Calculated properties

OsSbS in #14
functional: hybrid DFT (HSE06)
theoretical band gap: 1.92 eV
experiment: band gap 1.2 eV (powder, 300 K, handbook value)